We ran r2SCAN on Os7Ga12Al12 (Pm-3) and found that its crystal density is 8.71 g/cc, its decomposition energy (negative if stable) is 93 meV per atom and its E_coh is 4.63 eV per atom.
When Y₂Ba₂K₄Se₆IBr (Pm, no. 6) is calculated with r2SCAN with the gap of HSE06, with independent particles, the k_film(193 nm) is 1.17 and the index of refraction of the film at 193 nm is 2.18.
When Cs2GeO3 (C2/m) is calculated with r2SCAN, the ΔEf is -1.89 eV per atom.
We ran r2SCAN on MgGeSe₃ (C2/m, no. 12) and found that its mean atomic volume is 24.5 Å3/atom.
We ran HSE06 on Ge₇Se (Cmcm, no. 63) and found that its net magnetization is 0.00 μB per atom.
When Cu2SeS (R3m) (start: r²SCAN) is calculated with G0W0 from r2SCAN, the G0W0 electron lifetime at 2 eV is 7.1 fs, the mean free path for inelastic scattering of 2 eV electrons at the G0W0 level is 1.2 nm, the G0W0 hole lifetime at 2 eV is 1.9 fs, the inelastic mean free path (IMFP) of 2 eV holes from G₀W₀ is 0.2 nm and the mean free path for inelastic scattering of 5 eV electrons at the G0W0 level is 1.8 nm.
When NbZrN (P4/mmm, no. 123) (spin-orbit: if heavy) is calculated with linear response in r2SCAN, the electron-phonon mass enhancement parameter λ is 0.67.
When tetragonal germanium monophosphide (I4mm, no. 107) is calculated with r2SCAN, the computed E_gap is 0.00 eV. As measured, GeP (C2/m) has a band gap of 0.9 eV.
When trifluorosulfonium tetrafluoroborate (P3m1, no. 156) is calculated with HSE06, the computed lowest direct bandgap is 7.45 eV.
When IrRhTeO₆(110) (P4₂nm, no. 102) is calculated with r2SCAN, the vacuum work function is 5.94 eV.
When Al₂GaFe₂Te₂ (P3̄m1, no. 164) (double counting: fixed, bands: r2scan, kelvin: 600, wavelength: 5000) is calculated with r2SCAN+DMFT at 600 K with no U on the anions and a fixed double counting, paramagnetic, from the conductivity under 0.5 eV, the effective plasma frequency ωp from the DMFT optical spectral weight below 0.5 eV is 2.27 eV.
We ran Ziman's formula (on r2SCAN's electron-phonon coupling, with PBEsol's spin-orbit correction) on Be₂TaHf₂Ge₂ (Immm, no. 71) (spin-orbit: if heavy) and found that its temperature coefficient of the phonon-limited resistivity at 300 K (r2SCAN, with any spin-orbit correction) is 0.385 % per K.
We ran r2SCAN on FeIrSb5Te (C2/m) and found that its G is 67 GPa and its Young modulus is 164 GPa.
We ran r2SCAN on Na₄MgGa₁₀GeN₂₄ (Cmc2₁, no. 36) and found that its mean atomic volume is 12.0 Å3/atom.
We ran DD-RSH-CAM with spin-orbit coupling on LaTl₃S₃ (P2₁/m, no. 11) and found that its computed E_gap is 1.99 eV.
When Al5(SH)S7 (P1) is calculated with time-dependent r2SCAN, the main peak position of the TDDFT energy-loss function is 18.5 eV.
We ran r2SCAN+rVV10 on (NO)(PF5)(PF6) (P1) and found that its G is 4 GPa and its Young modulus is 12 GPa.
We ran r2SCAN on FeCrB₄ (Pmmn, no. 59) and found that its highest magnetic moment on any atom is 0.60 μ_B, its Js is 0.00 T, its Fermi-level spin polarization magnitude is 0.00 % and its energetic preference for ferromagnetism over the lowest-lying alternative ordering is -7 meV per magnetic atom.
We ran r2SCAN+rVV10 on MnNaHTe (P6̄m2, no. 187) and found that its crystal density is 4.46 g/cc and its E_coh is 2.79 eV per atom.
When AuCu₈Ag₃O₆(201̄) (C2/m, no. 12) is calculated with r2SCAN+U, the ionization energy is 5.56 eV.
When the (110) surface of irarsite (IrAsS) (P2₁3, no. 198) is calculated with r2SCAN+rVV10, the E_surf is 2.24 J m-2.
We ran r2SCAN on Li2BiSbO6 (R3) and found that its net magnetization is 0.00 μB per atom.
When V₂CdMg₂O₈ (Cmce, no. 64) is calculated with r2SCAN, the κL along a at 300 K (BTE, r2SCAN) is 3.99 W/m-K, the b-axis lattice thermal conductivity at 300 K from the Boltzmann transport equation with r2SCAN is 3.73 W/m-K, the lattice thermal conductivity along [001] at 300 K obtained by solving the BTE with r2SCAN force constants is 4.51 W/m-K, the phonon MFP at 50% of cumulative κL at 300 K from the Boltzmann transport equation with r2SCAN is 30.5 nm, the isotopically pure average lattice thermal conductivity at 300 K (r2SCAN, BTE) is 4.11 W/m-K and the Γ_4ph/Γ_total of heat-carrying phonons at 300 K (r2SCAN, BTE) is 5.8 %.
When the (10-10) surface of KAu5 (P6/mmm) is calculated with r2SCAN, the vacuum work function is 3.19 eV.